Computed values

Q: What does PBEsol give for NaAg2PS4 in I-42m?
A: The average volume per atom is 21.7 Å³/atom.

Task: estimate the PBE result for cubic indium arsenide in F-43m (under biaxial strain of +2% in the (110) plane).
Answer: average volume per atom 30.2 Å³/atom
Experiment gives unstrained InAs (F-43m) a volume of 27.79 Å³/atom (diffraction).

Task: estimate the PBE result for LiLa2RuO6 in P21/c (under biaxial strain of +0.75% in the (100) plane) (remark: not the ground state).
Answer: average volume per atom 12.7 Å³/atom
Measurements on unstrained LiLa2RuO6 (P21/c) find a volume of 12.20 Å³/atom (diffraction).

Q: What does rev-vdW-DF2 give for lead metavanadate (PbV2O6) in C2/m?
A: The average volume per atom is 14.2 Å³/atom.

Task: estimate the PET-MAD-S 1.6 (machine-learned potential) result for Sr4ScNbSe8 in C2/m.
Answer: average volume per atom 28.9 Å³/atom

Task: estimate the PBEsol result for Ag3Zn3CdSn in Pmm2 (under biaxial strain of +1.6% in the (100) plane).
Answer: average volume per atom 17.9 Å³/atom

Task: estimate the SevenNet-0 (machine-learned potential) result for CdZnO2 in R3m.
Answer: average volume per atom 14.6 Å³/atom

Q: What does LDA give for V2SSe3 in P3m1 (remark: doubtful)?
A: The average volume per atom is 18.1 Å³/atom.

Task: estimate the PBEsol result for B1 yttrium nitride (under biaxial strain of -0.8% in the (001) plane).
Answer: average volume per atom 14.1 Å³/atom
Experiment gives unstrained YN (Fm-3m) a volume of 14.65 Å³/atom (diffraction).

Task: estimate the PET-MAD-S 1.6 (machine-learned potential) result for rock-salt strontium sulfide.
Answer: average volume per atom 27.7 Å³/atom
Measurements on it find a volume of 27.26 Å³/atom (diffraction).

Q: What does PET-OMAD-S (machine-learned potential) give for orthorhombic rhodium germanide (under uniaxial strain of +2.4% in the [100] direction)?
A: The average volume per atom is 14.8 Å³/atom.
Experimentally, unstrained RhGe (Pnma) has a volume of 15.01 Å³/atom (diffraction).

Q: What does GFN1-xTB (tight binding) give for Ga3ScO6 in Cm (under biaxial strain of -3.6% in the (001) plane)?
A: The average volume per atom is 10.2 Å³/atom.